Simulation summary

Calculations on HfCu2P2 [P-3m1] with DFT-r2SCAN yield a density of 8.03 g/cc, a cohesive energy E_c of 4.90 eV atom⁻¹ and a DOS at the Fermi level of 0.103 per eV per atom. With DFT-r2SCAN, we obtain for PdPtCuBe [P4/nmm] a calculated band gap E_g of 0.00 eV. With DFT-PBE, we obtain for Ba₃Au [R3̄m, No. 166] a density of 4.64 g/cc, a decomposition energy ΔE_d (compound minus competing phases) of 26 meV/atom, a cohesive energy E_c of 2.55 eV atom⁻¹ and a DOS at the Fermi level of 1.17 per eV per atom. Calculations on Zr₃SnO₈ [P2, No. 3] with r2SCAN, for one domain at 0 K yield a magnitude of the longitudinal piezoelectric coefficient d_33 along c of 0.0 pC/N. With DFT-HSE06, we obtain for NaInS₂ [R3̄m, No. 166] a cell volume per atom of 21.0 Å^3/atom. Measurements on it find a volume of 20.76 Å³/atom (diffraction). Calculations on half-Heusler MgPdSb [F-43m] with DFT-r2SCAN yield a decomposition energy ΔE_d (compound minus competing phases) of -52 meV/atom and a DOS at the Fermi level of 0.40 per eV per atom. Calculations on HgGa₂Te₄ (mercury gallium telluride) [Pc, No. 7] with the Wannier-Mott model (on r2SCAN's masses and permittivity) yield an effective Bohr radius of the Mott-Wannier exciton of 51.8 Å and a Wannier-Mott exciton binding energy of 0.015 eV. Calculations on SrSnP [P4/nmm, No. 129] with DFT-r2SCAN yield a solar absorptance α_s (flat surface) of 56 %, a −ε′/ε″ (633 nm) of 0.00, a reflectance at 633 nm of 40 %, a visible light transmittance of a film 10 nm thick of 43 %, a polarization-dependent reflectance difference (633 nm) of 1 points and a second-largest principal plasma energy ħω_p as a fraction of the largest of 1. With DFT-HSE06, we obtain for Tl₂ZnS₄ [P2₁/m, No. 11] a calculated minimum direct energy gap of 1.34 eV. With DFT-PBEsol, we obtain for NaCaP [Pmc21] a density of 2.26 g/cc. With DFT-PBE, we obtain for Ca3NiGa3Ge2 [P-62m] an E_f of -0.52 eV atom⁻¹. With DFT-HSE06, we obtain for Zn₂P₂S₆ (zinc phosphorus trisulfide) [C2/m, No. 12] a calculated band gap E_g of 3.14 eV. Experimentally, Zn2P2S6 (C2/m) has an optical gap of 3.4 eV.